Crystal  Symmetry  System  Theory  Remark  Result  measured
Fe1 Ge2 Ir1 Sr1  F222  -  DFT (LDA)  -  net magnetic moment μ 0.16 Bohr magnetons per atom  -
Ge1 O4 Si1  Cmmm  +1% biaxial strain in the (001) plane  DFT-PBEsol  -  volume per atom 8.7 Å³/atom  -
hexagonal-diamond Ge  P63/mmc  +1% uniaxial strain along [1-100]  DFT-PBEsol  without LO-TO splitting  highest Γ-point phonon frequency 286 cm^-1  unstrained Ge (4-layer polytype, P63/mmc): highest zone-centre phonon 299 cm⁻¹ (powder, Raman)
Ti3Mn2Fe  P4/mmm  -  DFT (LDA)  -  net magnetic moment μ 0.00 Bohr magnetons per atom  -
LiIrS2  P-3m1  -  DFT-PBEsol  without LO-TO splitting  highest Γ-point phonon frequency 347 cm^-1  -
monoclinic HfO$_2$  P2$_1$/c  +1.12% shear strain between [001] and [010]  CHGNet 0.3.0 (machine-learned potential)  -  energy difference ΔE with respect to the unstrained lattice 0.322 meV per atom; shear stress 0.769 GPa  -
MgYNO  P4/mmm  -  SCAN  -  E$_{form}$ -2.38 eV atom⁻¹  -
Al1 Lu1 O6 Y2  R-3  +1% biaxial strain in the (10-10) plane  DFT-PBEsol  -  volume per atom 12.2 Å³/atom  -
Ti3VC2N2  Cmmm  -  DFT-r2SCAN  -  volume per atom 9.5 Å³/atom  -
Al1 In2 N5 Sc2  R3m  at 8 GPa  DFT-r2SCAN  -  total (electronic + ionic) dielectric constant 30.8  -
Pt5 Zn1  C2/m  -  DFT-PBEsol  -  wavenumber of the lowest-lying optical phonon at the Brillouin zone centre (negative if imaginary) 63.41 cm^-1  -
Au1 B2 Ti2  Cmmm  -  PET-OMAD-S (machine-learned potential)  without LO-TO splitting  highest Γ-point phonon frequency 815 cm^-1  -
Ga7P3Bi2Sb2  R3m  -  PET-OMat-S (machine-learned potential)  -  volume per atom 26.9 Å³/atom  -
Ca2 Nb1 O6 Sc1  R-3  on the lattice of Sr2ScNbO6  SevenNet-l3i5 (machine-learned potential)  without LO-TO splitting  highest Γ-point phonon frequency 729 cm^-1  -
Be1 Bi4 Cd1 Sn2  I-4  -  r²SCAN+rVV10+SOC  -  volume per atom 34.1 Å³/atom  -
Li2GeTe3  Imm2  -  DFT-HSE06  without LO-TO splitting  highest Γ-point phonon frequency 334 cm^-1  -